Simulation summary

According to EAM (force field), Fe$_{4}$Pd$_{3}$ intermetallic [I4/mmm] (remark: without LO-TO splitting) has a top optical phonon of 271 cm-1.

According to PET-OMat-S (machine-learned potential), GeInP [P3m1] (remark: without LO-TO splitting) has a top optical phonon of 343 cm-1.

At the PBEsol level, Hg3Zn3SSe5 [P3m1] (remark: without LO-TO splitting) shows a top optical phonon of 275 cm-1.

At the PBEsol level, Sc$_{5}$Cu$_{4}$Al intermetallic [P4/mmm] (remark: without LO-TO splitting) shows a top optical phonon of 289 cm-1.

According to LDA, C$_{2}$N$_{2}$Te$_{3}$ [Pnma] (remark: without LO-TO splitting) has a top optical phonon of 2117 cm-1.

In experiments on unstrained InSe (P63/mmc), the highest zone-centre phonon is 227 cm⁻¹ (micro-Raman at room temperature). At the SevenNet-l3i5+D3(BJ) (machine-learned potential) level, β-InSe (biaxial ε$_{∥}$ = -1%, (0001) plane) (remark: without LO-TO splitting) shows a top optical phonon of 216 cm-1.

At the MACE-MPA-0 (machine-learned potential) level, TiRuNi3Si3 [Amm2] (remark: without LO-TO splitting) shows a top optical phonon of 392 cm-1.

According to PET-OMAD-S (machine-learned potential), TlPbBr$_{3}$ (thallium lead bromide) [Pm-3m] (remark: without LO-TO splitting) has a top optical phonon of 113 cm-1.

According to PBEsol, Sc$_{2}$PdCu$_{2}$ intermetallic [I4/mmm] (remark: without LO-TO splitting) has a top optical phonon of 280 cm-1.

At the PBEsol level, GeSiO4 [P-421m] (+0.8% biaxial strain in the (100) plane) (remark: without LO-TO splitting) shows a top optical phonon of 864 cm-1.

At the MACE-MPA-0 (machine-learned potential) level, K2PdO2 [Cmc21] (remark: without LO-TO splitting) shows a top optical phonon of 412 cm-1.

At the MACE-MPA-0 (machine-learned potential) level, La$_{2}$CoRu$_{2}$Ni intermetallic [C2/m] (remark: without LO-TO splitting) shows a top optical phonon of 190 cm-1.

According to PBEsol, ordered Hf$_{0.5}$Zr$_{0.25}$Ti$_{0.25}$N [Pmmm] (remark: without LO-TO splitting) has a top optical phonon of 577 cm-1.

According to r2SCAN, NiIr$_{2}$Cu$_{3}$ intermetallic [Pmmm] (remark: without LO-TO splitting) has a top optical phonon of 242 cm-1.

At the PET-OMat-S (machine-learned potential) level, BaEr$_{2}$CuO$_{5}$ (barium erbium copper oxide) [Immm] (remark: without LO-TO splitting) shows a top optical phonon of 776 cm-1.

At the PBEsol level, C8H28F10N4O2Ti2 [P21/c] (remark: not the ground state; without LO-TO splitting) shows a top optical phonon of 3304 cm-1.

According to PBEsol, LaLu$_{5}$IrS$_{2}$ (lanthanum lutetium iridium sulfide) [Amm2] (remark: without LO-TO splitting) has a top optical phonon of 208 cm-1.

At the SevenNet-0 (machine-learned potential) level, KBi$_{2}$NbSe$_{6}$ (potassium bismuth niobium selenide) [C2/m] (remark: without LO-TO splitting) shows a top optical phonon of 323 cm-1.

At the PET-OMat-S (machine-learned potential) level, Al$_{3}$BIn$_{2}$N$_{6}$ [R3] (remark: without LO-TO splitting) shows a top optical phonon of 1048 cm-1.

At the MACE-MPA-0 (machine-learned potential) level, Co$_{2}$Sn$_{3}$ intermetallic [P-4c2] (remark: without LO-TO splitting) shows a top optical phonon of 229 cm-1.

According to HSE06+D3(BJ), C2N2Se [Cmce] (at 6 GPa) (remark: without LO-TO splitting) has a top optical phonon of 2353 cm-1.

At the r2SCAN level, MgZn3Se4 [P-4m2] (remark: without LO-TO splitting) shows a top optical phonon of 335 cm-1.

In experiments on unstrained CSi (3-layer polytype, F-43m), the highest zone-centre phonon is 795 cm⁻¹ (Raman). At the r2SCAN level, 21H-CSi [P3m1] (biaxial ε$_{∥}$ = +1.5%, (0001) plane) (remark: without LO-TO splitting) shows a top optical phonon of 959 cm-1.

At the EAM (force field) level, Fe$_{3}$Co$_{3}$Pt$_{2}$Ni$_{2}$ intermetallic [P4mm] (remark: doubtful: it relaxed to a cell whose proportions differ from the given one's by over 8%; without LO-TO splitting) shows a top optical phonon of 290 cm-1.